DFT results

1. boron nitride (space group P-6m2, no. 187), neutral B self-interstitial, 48 atoms/cell: HSE06@PBE (remark: doubtful) computed widest DOS gap near the Fermi level E_F 1.792 eV [observed: undoped BN (P-6m2): optical gap 6.04 eV (deep-UV cryogenic micro-photoluminescence of the exciton)]
2. Ga5AlP6 (space group P3m1): DFT-LDA computed widest DOS gap near the Fermi level E_F 1.233 eV, computed HOMO-LUMO energy gap ΔE_HL 1.233 eV
3. Ge2Si (space group C2/m), under +0.5% of biaxial strain in the (001) plane ({311} on the underlying cubic axes): B3LYP computed widest DOS gap near the Fermi level E_F 1.757 eV, computed HOMO-LUMO energy gap ΔE_HL 1.757 eV
4. InYAl2N4 (space group P3m1, no. 156): DFT-LDA computed widest DOS gap near the Fermi level E_F 1.442 eV, computed HOMO-LUMO energy gap ΔE_HL 1.442 eV
5. ordered In0.75Ga0.25N (space group P63mc, no. 186): DFT (PBE) computed widest DOS gap near the Fermi level E_F 0.266 eV, computed HOMO-LUMO energy gap ΔE_HL 0.266 eV
6. orthorhombic ZnSiN2 (space group Pna21): HSE06@PBE computed widest DOS gap near the Fermi level E_F 4.668 eV, computed HOMO-LUMO energy gap ΔE_HL 4.668 eV
7. ordered Ge1.5Si1.5N4 (space group P-6, no. 174), O substituting for N (next to 3 Si), site fraction 1/16: LAK computed widest DOS gap near the Fermi level E_F 3.294 eV, computed HOMO-LUMO energy gap ΔE_HL 0.000 eV
8. ordered Ge0.5Si2.5N4 (space group I-4, no. 82), neutral Ge antisite on the Si site (site 1 of 2), 56 atoms/cell: GFN1-xTB (tight binding) computed widest DOS gap near the Fermi level E_F 3.742 eV, computed HOMO-LUMO energy gap ΔE_HL 3.742 eV
9. CsFeS2 (space group Imm2, no. 44), N substituting for S (6-fold site), site fraction 1/16: B3LYP (remark: doubtful) computed widest DOS gap near the Fermi level E_F 1.361 eV
10. SbTiNbO6 (space group P-1, no. 2), N substituting for O (site 4 of 6), doped with 4.17% nitrogen: DFT (PBEsol) (remark: doubtful) computed widest DOS gap near the Fermi level E_F 1.506 eV
11. SnSSe, As substituting for Se in a sheet, 8.33% As: HSE06 hybrid DFT (remark: doubtful: the k-mesh, or the interpolation on it, may be too coarse) computed widest DOS gap near the Fermi level E_F 0.846 eV, computed HOMO-LUMO energy gap ΔE_HL 0.341 eV
12. Al4In7GaN12 (space group P3m1, no. 156), neutral Ga antisite on the In site (site 1 of 3), 24 atoms/cell: DFT-LDA computed widest DOS gap near the Fermi level E_F 0.551 eV, computed HOMO-LUMO energy gap ΔE_HL 0.551 eV
13. ordered W0.5Mo0.5Te2 (space group P-6m2, no. 187), neutral vacant Mo site, 24 atoms/cell: HSE06 hybrid DFT (remark: doubtful: the step to a band edge, which was taken from another method's bands, may not hold here) computed widest DOS gap near the Fermi level E_F 0.247 eV, computed HOMO-LUMO energy gap ΔE_HL 0.247 eV
14. ordered Si0.5Ge0.5 (space group Pmma, no. 51), P substituting for Si, site fraction 1/16: mBJ computed widest DOS gap near the Fermi level E_F 0.965 eV, computed HOMO-LUMO energy gap ΔE_HL 0.000 eV [observed: Si0.5Ge0.5 (alloy, amorphous): optical gap 1.45 eV (film, hydrogenated a-Si,Ge:H, about 50 at.% Ge, glow discharge, Tauc plot)]
15. ordered Hf0.5Zr0.5O2 (space group Pc, no. 7), neutral Zr antisite on the Hf site, 24 atoms/cell: HSEsol computed widest DOS gap near the Fermi level E_F 5.565 eV, computed HOMO-LUMO energy gap ΔE_HL 5.565 eV
16. CsYCdSe3 (space group Cmcm), Al substituting for Cd, 25% Al: rSCAN computed widest DOS gap near the Fermi level E_F 2.594 eV, computed HOMO-LUMO energy gap ΔE_HL 0.000 eV [observed: CsYCdSe3 (Cmcm): optical gap 2.54 eV (for light along the 11.1 Å axis, at an unstated temperature, by optical absorption, on a single crystal)]